{"formula": "La3Te2S", "sg": "P-3m1", "xc": "PET-OMat-S (machine-learned potential)", "volume [Å³ per atom]": 31.0}
{"formula": "In3Al2P2Sb3", "sg": "R3m", "case": "+3% uniaxial strain along [1-100]", "xc": "HSEsol", "volume [Å³ per atom]": 28.5}
{"formula": "BaCu₂Al", "sg": "P6₃/mmc, No. 194", "xc": "WC", "volume [Å³ per atom]": 22.2}
{"formula": "MgScPtRh", "sg": "F-43m, No. 216", "xc": "optPBE-vdW", "volume [Å³ per atom]": 16.5}
{"formula": "YCdGa", "sg": "P63mc", "case": "at 4 GPa", "xc": "r2SCAN meta-GGA", "volume [Å³ per atom]": 21.3}
{"formula": "Ra2SrSe3", "sg": "Immm", "xc": "r2SCAN meta-GGA", "volume [Å³ per atom]": 37.1}
{"formula": "fluorite-type PtSn₂", "sg": "Fm-3m, No. 225", "case": "+2% biaxial strain in the (111) plane", "xc": "OFR2", "volume [Å³ per atom]": 22.8, "experimental value": "unstrained PtSn2 (Fm-3m): volume 22.25 Å³/atom (diffraction)"}
{"formula": "YAgIn5", "sg": "P4/mmm", "xc": "DFT-LDA", "volume [Å³ per atom]": 23.1}
{"formula": "silicon", "sg": "P2₁/m, No. 11", "case": "at 8 GPa", "xc": "modified Tersoff (force field)", "volume [Å³ per atom]": 19.2, "experimental value": "Si (Fd-3m) at ambient pressure: volume 20.02 Å³/atom (diffraction)"}
{"formula": "ordered Mg₀.₂₅Zn₀.₇₅O", "sg": "P-43m, No. 215", "case": "at 8 GPa", "xc": "PET-MAD-S 1.6+D3(BJ) (machine-learned potential)", "volume [Å³ per atom]": 11.1}
{"formula": "tellurium", "sg": "P3₁21, No. 152", "xc": "vdW-DF3-opt1", "remark": "doubtful: it relaxed to a cell whose proportions differ from the given one's by over 8%", "volume [Å³ per atom]": 32.7, "experimental value": "volume 33.94 Å³/atom (diffraction)"}
{"formula": "La₂BCl", "sg": "R-3m, No. 166", "xc": "AM05", "volume [Å³ per atom]": 24.7}
{"formula": "Ag₂ZnSiS₄", "sg": "Pc, No. 7", "case": "-2% uniaxial strain along [001]", "xc": "HSE06 hybrid DFT", "volume [Å³ per atom]": 21.0}
{"formula": "ordered Ga₀.₅Al₀.₅P₀.₅Sb₀.₅", "sg": "Pmm2, No. 25", "xc": "r2SCAN meta-GGA", "volume [Å³ per atom]": 24.5}
{"formula": "TiRuAl", "sg": "Cmcm, No. 63", "xc": "r2SCAN+SOC", "volume [Å³ per atom]": 15.2}
{"formula": "H₂InI₅", "sg": "P1, No. 1", "xc": "MACE-MPA-0+D3(BJ) (machine-learned potential)", "volume [Å³ per atom]": 35.2}
{"formula": "MgLiCuSnSe₄", "sg": "I-4, No. 82", "xc": "PBEsol+D3(BJ)", "volume [Å³ per atom]": 23.4}
{"formula": "Ca₄Pt₂FeNiN₂", "sg": "I4/mmm, No. 139", "case": "+1.6% biaxial strain in the (001) plane", "xc": "MACE-MPA-0 (machine-learned potential)", "volume [Å³ per atom]": 18.0}
{"formula": "B4N2PAs", "sg": "P3m1", "case": "at 12 GPa", "xc": "PET-OMat-S (machine-learned potential)", "volume [Å³ per atom]": 8.8}
{"formula": "Sr2CdBiSb", "sg": "Cmc21", "xc": "DFT-LDA", "volume [Å³ per atom]": 31.9}
{"formula": "AgCuAl₂O₄", "sg": "P-6m2, No. 187", "case": "+1% biaxial strain in the (0001) plane", "xc": "r2SCAN meta-GGA", "volume [Å³ per atom]": 10.6}
{"formula": "Al4PAs2Sb", "sg": "I-42m", "case": "+1% uniaxial strain along [100]", "xc": "HSE06 hybrid DFT", "volume [Å³ per atom]": 23.7}
{"formula": "SrCu2SiAs", "sg": "I4mm", "xc": "r2SCAN meta-GGA", "volume [Å³ per atom]": 17.9}
{"formula": "ordered Mg₀.₅Zn₀.₅Se", "sg": "R3m, No. 160", "case": "+1.5% biaxial strain in the (0001) plane", "xc": "PET-OMat-S (machine-learned potential)", "volume [Å³ per atom]": 25.8}
{"formula": "MoTa₃", "sg": "Immm, No. 71", "case": "at 8 GPa", "xc": "DFT-LDA", "volume [Å³ per atom]": 16.1}
{"formula": "CaPtSn", "sg": "P4/nmm, No. 129", "xc": "DFT (PBEsol)", "volume [Å³ per atom]": 23.8}
{"formula": "nitrogen dioxide", "sg": "Im-3, No. 204", "case": "at 1 GPa", "xc": "PET-MAD-S 1.6+D3(BJ) (machine-learned potential)", "volume [Å³ per atom]": 11.9, "experimental value": "NO2 (Im-3) at ambient pressure: volume 12.94 Å³/atom (100 K, diffraction)"}
{"formula": "ordered Mg₀.₂₅Hg₀.₂₅Zn₀.₂₅Cd₀.₂₅Te", "sg": "Cm, No. 8", "case": "-1% biaxial strain in the (010) plane", "xc": "SevenNet-l3i5 (machine-learned potential)", "volume [Å³ per atom]": 34.1}
{"formula": "TiNb₃Cu₂Al₆", "sg": "R3m, No. 160", "xc": "PET-OMat-S (machine-learned potential)", "volume [Å³ per atom]": 15.3}
{"formula": "Ba₃Pd₃Zn₃Ga₂Si", "sg": "Cm, No. 8", "xc": "PET-OMAD-S (machine-learned potential)", "volume [Å³ per atom]": 23.5}
{"formula": "Rb₂InBi", "sg": "Cmcm, No. 63", "xc": "MACE-MPA-0 (machine-learned potential)", "volume [Å³ per atom]": 44.8}
{"formula": "Cu₂GeSTe₂", "sg": "Imm2, No. 44", "xc": "BEEF-vdW", "volume [Å³ per atom]": 25.2}